DFT results

With r2SCAN meta-GGA, we obtain for CoPd$_7$ [Fm$\bar{3}$m] (lattice fixed to that of CoFe$_7$) a magnetic moment of 0.52 μ_B/atom.
Calculations on PtSi2O4 [P21/c] (-3% uniaxial strain along [100]) with r2SCAN+rVV10 yield an effective mass of electrons of 0.65 m0.
Calculations on K2NiF4-type barium orthostannate with PET-OMAD-S (machine-learned potential) yield a volume of 16.3 Å^3/atom. Experimentally, it has a volume of 16.17 Å³/atom (diffraction).
With r2SCAN+D3(BJ)-ATM, we obtain for C$_6$H$_2$Br$_2$N$_2$O [P2$_1$2$_1$2$_1$] (at 4 GPa) an effective mass of electrons of 3.19 m0.
Calculations on Sn2BiSbS5 [Cmc21] with r2SCAN meta-GGA (remark: doubtful: the gap is so narrow that the bands may be inverted) yield a hole conductivity effective mass (directional harmonic mean) of 1.487 m0.
Calculations on SrIrRu [Imma] with DFT (PBEsol) yield a N(E) within ~0.2 eV of E$_F$ of 1.320 states/eV per atom, a G$_H$ of 40.48 GPa, a Hill-averaged Young's modulus of 111.5 GPa, a Hill-averaged Poisson ratio of 0.377, a polycrystalline P-wave velocity of 4.245 km s⁻¹ and a transverse acoustic velocity v$_T$ in polycrystalline form of 1.885 km s⁻¹.
Calculations on Ag$_2$TiS$_2$Te [Cmc2$_1$] with DFT (PBEsol) yield a volume of 24.1 Å^3/atom.
Calculations on Na2IrF6 [P-31m] (at 5 GPa) with HSE06 hybrid DFT yield a largest on-site spin moment of 0.626 μB.
Calculations on In$_4$Ge$_3$ [R$\bar{3}$m] with r2SCAN meta-GGA yield a volume of 24.5 Å^3/atom.
Calculations on LiLa2RuO6 [P21/c] (-2.4% biaxial strain in the (001) plane) with r2SCAN meta-GGA yield a magnetic moment of 0.30 μ_B/atom.
With AM05, we obtain for SrO (strontium oxide) [P6$_3$/mmc] a calculated min. direct gap of 2.750 eV. In experiments on SrO (phase not stated), the smallest direct gap is 5.79 eV (2 K, at X).
With DFT (PBEsol), we obtain for Ti2NbCu6 [P6/mmm] (at 4.5 GPa) a N(E) within ~0.2 eV of E$_F$ of 0.518 states/eV per atom.
With PET-OMat-S (machine-learned potential), we obtain for Ag$_3$Sn$_2$Sb [P4/mmm] a formation energy from the elements of 0.09 eV per atom.
With r2SCAN meta-GGA, we obtain for La4NiO8 [Cmmm] (+1.5% shear strain between [010] and [001]) an average nearest-neighbor distance ⟨d$_{NN}$⟩ of 2.079 angstrom, a smallest first-neighbour distance of nickel of 1.829 angstrom and a first-shell Ni bond distance (max.) of 1.993 angstrom.
Calculations on Y2Se3 [P-3m1] with DFT-LDA yield an onset of the high-absorption region (α ≥ 10/μm) of 2.088 eV, a reflectance (589 nm) of 34.36 %, an index of refraction at 589 nm of 3.766, an optical constant k at λ = 589 nm of 0.484, an index of refraction at 193 nm of 1.686 and an optical constant k at λ = 193 nm of 2.266.
With r2SCAN meta-GGA, we obtain for Zr$_{10}$Cu$_4$InGa [Cmmm] (at 10 GPa) a N(E) within ~0.4 eV of E$_F$ of 0.746 states/eV per atom.
With HSE06 hybrid DFT, we obtain for BaSbAs$_2$ [C2/m] (+4.5% shear, axes [010] and [100]) a calculated energy gap of 0.00 eV.
Calculations on Co5Al4Ge [P4/mmm] with PET-OMat-S (machine-learned potential) yield an incompressibility of 170 GPa.
With r2SCAN meta-GGA, we obtain for NaLi2CrO4 [I-42m] (remark: doubtful: the gap is so narrow that the bands may be crossed or inverted) a calculated energy gap of 0.03 eV.
With EAM (force field), we obtain for WNi$_3$ [Pm$\bar{3}$n] a G$_H$ of 28.24 GPa, a Hill-averaged Young's modulus of 80.65 GPa, an elastic stiffness coefficient c$_{11}$ of 348.5 GPa, an elastic stiffness coefficient c$_{12}$ of 106.2 GPa, an elastic stiffness coefficient c$_{44}$ of 3.58 GPa and a Hill-averaged Poisson ratio of 0.428.
Calculations on AuCuIn$_2$ [P3m1] with r2SCAN+rVV10 (remark: doubtful: it includes the strain energy of another functional's geometry) yield a formation energy from the elements of 0.07 eV per atom.
Calculations on zinc aluminate spinel (uniaxial strain ∥ [110]: -1%) with DFT (PBEsol) yield an effective mass of electrons of 0.35 m0.
With DFT (PBEsol), we obtain for Sr$_3$Zr$_2$O$_7$ [I4/mmm] a volume of 14.7 Å^3/atom.
Calculations on CaV$_2$Se$_4$ [Pnma] with DFT (PBEsol) (remark: doubtful: two programs disagree under PBEsol) yield a largest on-site spin moment of 1.773 μB.
With optB88-vdW, we obtain for TaPtS4 [P2/m] (at 2 GPa) a volume of 19.2 Å^3/atom.
Calculations on Zn$_2$Sn$_2$GeO$_8$ [C2/m] with DFT (PBEsol) yield a volume of 13.1 Å^3/atom.
Calculations on FeCo$_{10}$Ni [Pmm2] with EAM (force field) yield a G$_H$ of 62.81 GPa, a Hill-averaged Young's modulus of 168.9 GPa, a Hill-averaged Poisson ratio of 0.345, a polycrystalline P-wave velocity of 5.503 km s⁻¹, a transverse acoustic velocity v$_T$ in polycrystalline form of 2.679 km s⁻¹ and a Θ$_D$ (elastic) of 401.4 K.
With HISS, we obtain for CrCo$_4$Ga$_3$ [P4/mmm] (at 12 GPa) a calculated energy gap of 0.00 eV.
Calculations on Hf$_3$VS$_2$Se$_6$ [P3m1] with HSE06+D3(BJ) (remark: doubtful) yield a calculated energy gap of 0.26 eV.
With DFT (PBEsol), we obtain for α-lithium nitride ((0001) plane strained biaxially by +2%) an energy difference ΔE with respect to the unstrained lattice of 4.011 meV atom⁻¹ and a mean in-plane stress σ$_∥$ (positive = tensile) of 2.835 GPa.
Calculations on K2HgSiTe4 [I-42m] (+1.5% uniaxial strain along [001], other dimensions held) with r2SCAN meta-GGA yield a calculated energy gap of 1.10 eV.
Calculations on FeTi$_2$Si$_2$ [Immm] (+1.5% shear, axes [001] and [010]) with DFT (PBEsol) yield a N(E) within ~0.2 eV of E$_F$ of 0.720 states/eV per atom, an energy difference ΔE with respect to the unstrained lattice of 1.285 meV atom⁻¹ and a τ$_{shear}$ of 2.023 GPa.